DFT results

Compound  Symmetry  Method  Result  experimental value
Rb2TlInBr4  P2/m  r2SCAN meta-GGA  mass density 4.279 g/cc; mean NN distance 3.380 Å; length of lattice vector a 8.311 Å; b-axis length 4.814 Å; lattice constant c 8.335 Å; angle between the a and c axes of the conventional cell 109.5 °  -
FeIrRhGe  F-43m  DFT (PBEsol)  mass density 13.17 g/cc; mean NN distance 2.589 Å; length of lattice vector a 5.978 Å; average of the 8 shortest interatomic distances from the Ir site 2.589 Å  -
PbPO$_2$Br  I4mm, no. 107  r2SCAN meta-GGA  mass density 6.592 g/cc; mean NN distance 2.268 Å; length of lattice vector a 3.597 Å; lattice constant c 13.63 Å; average of the 4 shortest interatomic distances from the P site 1.911 Å  -
CuGa$_7$  Fm-3m, no. 225  DFT (PBEsol)  mass density 6.953 g/cc; mean NN distance 2.856 Å; length of lattice vector a 8.077 Å; average of the 12 shortest interatomic distances from the Cu site 2.856 Å  -
SnMo$_3$Se$_2$Te$_6$  P3m1, no. 156  r²SCAN+rVV10  mass density 7.148 g/cc; mean NN distance 2.730 Å; length of lattice vector a 3.542 Å; lattice constant c 28.44 Å; average of the 6 shortest interatomic distances from the Sn site 2.948 Å  -
Mg$_2$Zr$_3$O$_8$  C2/m, no. 12  r2SCAN meta-GGA  mass density 4.444 g/cc; mean NN distance 2.058 Å; length of lattice vector a 9.978 Å; b-axis length 6.271 Å; lattice constant c 5.467 Å; angle between the a and c axes of the conventional cell 100.4 °  -
Cs$_2$ZnO$_2$  Ibam, no. 72  r2SCAN meta-GGA  mass density 5.323 g/cc; mean NN distance 2.412 Å; length of lattice vector a 7.211 Å; b-axis length 11.47 Å; lattice constant c 5.478 Å; average of the 10 shortest interatomic distances from the Cs site 3.333 Å  -
Zn$_5$S$_4$Te  P3m1, no. 156  r2SCAN meta-GGA  mass density 4.549 g/cc; mean NN distance 2.360 Å; length of lattice vector a 3.911 Å; lattice constant c 32.11 Å; average of the 4 shortest interatomic distances from the Zn site 2.403 Å  -
NaMgVO$_4$  Cmcm, no. 63  r2SCAN meta-GGA  mass density 3.252 g/cc; mean NN distance 1.823 Å; length of lattice vector a 5.600 Å; b-axis length 8.773 Å; lattice constant c 6.744 Å; average of the 4 shortest interatomic distances from the Na site 2.302 Å  -
Sc$_2$InN$_3$  Immm, no. 71  DFT (PBEsol)  mass density 5.852 g/cc; mean NN distance 2.225 Å; length of lattice vector a 3.220 Å; b-axis length 4.540 Å; lattice constant c 9.579 Å; average of the 6 shortest interatomic distances from the In site 2.310 Å  -
Sr$_4$ZnCdP$_2$As$_2$  Pm, no. 6  HSE06 hybrid DFT  mass density 4.220 g/cc; mean NN distance 2.658 Å; length of lattice vector a 7.724 Å; b-axis length 4.265 Å; lattice constant c 9.216 Å; angle between the a and c axes of the conventional cell 106.5 °  -
Sc$_2$InGaN$_4$  P4mm, no. 99  r2SCAN meta-GGA  mass density 6.037 g/cc; mean NN distance 2.166 Å; length of lattice vector a 3.197 Å; lattice constant c 8.896 Å; average of the 6 shortest interatomic distances from the Ga site 2.220 Å  -
Hf$_4$AlSiC$_2$  P-6m2, no. 187  r2SCAN meta-GGA  mass density 10.30 g/cc; mean NN distance 2.425 Å; length of lattice vector a 3.267 Å; lattice constant c 13.84 Å; average of the 3 shortest interatomic distances from the Hf site 2.268 Å  -
half-Heusler MgAuSn  -  r2SCAN meta-GGA  mass density 8.449 g/cc; mean NN distance 2.789 Å; length of lattice vector a 6.441 Å; average of the 4 shortest interatomic distances from the Sn site 2.789 Å  a = 6.41 Å (filled zinc blende type)
PbSi3CGe3  R3m  r2SCAN meta-GGA  mass density 5.247 g/cc; mean NN distance 2.255 Å; length of lattice vector a 3.879 Å; lattice constant c 37.98 Å; average of the 3 shortest interatomic distances from the Pb site 2.373 Å  -
Li6H5F  C2/m  DFT (PBEsol)  mass density 1.143 g/cc; mean NN distance 1.987 Å; length of lattice vector a 4.889 Å; b-axis length 8.466 Å; lattice constant c 4.889 Å; angle between the a and c axes of the conventional cell 109.5 °  -
La$_2$Ru$_3$Fe  R-3m, no. 166  DFT (PBEsol)  mass density 9.888 g/cc; mean NN distance 2.753 Å; length of lattice vector a 5.451 Å; lattice constant c 12.47 Å; average of the 6 shortest interatomic distances from the Fe site 2.607 Å  -
HgSb$_2$S$_2$Cl$_2$  C2/m, no. 12  r2SCAN meta-GGA  mass density 4.803 g/cc; mean NN distance 2.710 Å; length of lattice vector a 14.64 Å; b-axis length 3.882 Å; lattice constant c 7.424 Å; angle between the a and c axes of the conventional cell 108.3 °  -
Tl2NiBr5  I4mm  DFT (PBEsol)  mass density 5.997 g/cc; mean NN distance 2.610 Å; length of lattice vector a 7.396 Å; lattice constant c 8.777 Å; average of the 10 shortest interatomic distances from the Tl site 3.486 Å  -
BaMg$_2$Sb$_2$  P-3m1, no. 164  r2SCAN meta-GGA  mass density 4.381 g/cc; mean NN distance 3.026 Å; length of lattice vector a 4.790 Å; lattice constant c 8.192 Å; smallest separation between any magnesium atom and another atom 2.899 Å  density 4.47 g/cm³ (Al2CaSi2 type, X-ray density), a = 4.77, c = 8.1 Å (diffraction)
In$_2$H$_2$IBr$_3$  P3m1, no. 156  r²SCAN+D3(BJ)  mass density 5.628 g/cc; mean NN distance 2.545 Å; length of lattice vector a 3.709 Å; lattice constant c 14.82 Å; average of the 3 shortest interatomic distances from the In site 2.142 Å  -
HfPtZn$_2$  F-43m, no. 216  r2SCAN meta-GGA  mass density 13.19 g/cc; mean NN distance 2.742 Å; length of lattice vector a 6.333 Å; average of the 8 shortest interatomic distances from the Pt site 2.742 Å  -
KZnP  P6$_3$/mmc, no. 194  HSE06 hybrid DFT  mass density 3.038 g/cc; mean NN distance 2.734 Å; length of lattice vector a 4.091 Å; lattice constant c 10.22 Å; average of the 12 shortest interatomic distances from the K site 3.479 Å  a = 4.09, c = 10.14 Å (diffraction)
Ti$_5$Pt$_3$  P4/mmm, no. 123  r2SCAN meta-GGA  mass density 10.79 g/cc; mean NN distance 2.728 Å; length of lattice vector a 3.197 Å; lattice constant c 12.41 Å; average Pt-site bond length (first coordination sphere) 2.871 Å  -
ZrMo2Se8  P-3m1  r²SCAN+D3(BJ)  mass density 4.845 g/cc; mean NN distance 2.325 Å; length of lattice vector a 7.571 Å; average Se-site bond length (first coordination sphere) 2.307 Å  -
NbO  P4/nmm, no. 129  r2SCAN meta-GGA  mass density 7.777 g/cc; mean NN distance 2.171 Å; length of lattice vector a 2.860 Å; lattice constant c 5.685 Å; average of the 6 shortest interatomic distances from the Nb site 2.330 Å  NbO (Pm-3m): density 7.3 g/cm³ (X-ray)
ScGa2AlN4  P2/m  r2SCAN meta-GGA  mass density 5.734 g/cc; mean NN distance 2.095 Å; length of lattice vector a 5.176 Å; b-axis length 3.034 Å; lattice constant c 5.222 Å; angle between the a and c axes of the conventional cell 109.3 °  -
ScAgTe$_2$  R3m, no. 160  DFT (PBEsol)  mass density 6.019 g/cc; mean NN distance 2.765 Å; length of lattice vector a 4.207 Å; lattice constant c 22.03 Å; average of the 5 shortest interatomic distances from the Ag site 2.842 Å  -
Sc$_4$YAl$_3$N$_8$  R3m, no. 160  r2SCAN meta-GGA  mass density 4.520 g/cc; mean NN distance 2.177 Å; length of lattice vector a 3.111 Å; lattice constant c 60.73 Å; average of the 6 shortest interatomic distances from the Y site 2.330 Å  -
Sn$_2$PbSi$_5$  P-42m, no. 111  r2SCAN meta-GGA  mass density 4.711 g/cc; mean NN distance 2.487 Å; length of lattice vector a 5.917 Å; lattice constant c 5.891 Å; average of the 4 shortest interatomic distances from the Pb site 2.641 Å  -
Cr$_5$W  C2/m, no. 12  DFT (PBEsol)  mass density 10.25 g/cc; mean NN distance 2.459 Å; length of lattice vector a 9.098 Å; b-axis length 2.887 Å; lattice constant c 5.770 Å; angle between the a and c axes of the conventional cell 108.3 °  -
BaSnF6  R-3m  r2SCAN meta-GGA  mass density 5.077 g/cc; mean NN distance 2.074 Å; length of lattice vector a 7.518 Å; lattice constant c 7.418 Å; average of the 6 shortest interatomic distances from the Sn site 1.972 Å  -